rhombohedral Al2MgTe4 (R-3m, No. 166) / rev-vdW-DF2 / ΔE_f: -0.5 eV atom⁻¹
orthorhombic Cu2ZnSiS4 / r²SCAN+D3(BJ) / average volume per atom: 18 Å³ per atom [expt.: volume = 18.26 Å³/atom (296 K, diffraction)]
orthorhombic Hf3BN2 (Immm, No. 71), -2.25% (001) biaxial strain / r2SCAN meta-GGA / calculated bandgap: 0.0 eV
YIrSi3 (I4mm) / OFR2 / density of states N(E) averaged over approximately E_F ± 0.2 eV: 0.271 states/eV per atom
trigonal VTi4TaC3 (P3m1, No. 156) / DFT (PBEsol) / volumetric mass density: 6.754 g/cc / ⟨d_NN⟩: 2.091 angstrom / lattice constant a: 3.006 angstrom / cell length c: 14.43 angstrom / ⟨d_NN⟩ (Ti site, 3-fold coordination): 2.102 angstrom
orthorhombic Ni2Pt3RuW2 (Fmmm, No. 69) / r2SCAN meta-GGA (remark: doubtful: the cell and its end members may not have kept one structure) / mixing enthalpy with respect to P4/mmm WRu2Ni and P4/mmm WPt2Ni: -21.31 meV per atom
AgZn2AlO4 (I-42m) / PBEsol+SOC / calculated direct gap E_g,dir: 0.634 eV
trigonal Sr2CN2F2 (P-3m1, No. 164), -0.5% uniaxial deformation along [1-100] / DFT (PBEsol) / strain energy per atom: 0.090 meV per atom / uniaxial stress σ (positive in tension): -0.351 GPa
monoclinic Sr2GeO4 (P21/m, No. 11) / DFT-LDA (remark: doubtful: it includes the strain energy of another functional's geometry) / ΔE_f: -2.8 eV atom⁻¹
cubic AuPt6Sb (Fm-3m, No. 225) / DFT (PBEsol) / density of states N(E) averaged over approximately E_F ± 0.2 eV: 0.850 states/eV per atom / Voigt–Reuss–Hill shear modulus: 44.04 GPa / E_Hill: 124.5 GPa / elastic stiffness coefficient c11: 276.5 GPa / elastic stiffness coefficient c12: 220.0 GPa / elastic stiffness coefficient c44: 59.30 GPa
trigonal Ga2InYN4 (P3m1, No. 156) / mBEEF / electron effective mass: 0.15 m_e
orthorhombic ordered Ga1.5Al0.5PBi (Amm2, No. 38) / PET-OMat-S (machine-learned potential) / lowest zone-centre optic mode frequency (negative when imaginary): 34.47 1/cm / isotropic average of the lattice thermal conductivity tensor at 300 K: 7.876 W/(m K) / Tr(κ_L)/3 at 300 K with zero isotopic mass variance: 7.922 W/(m K)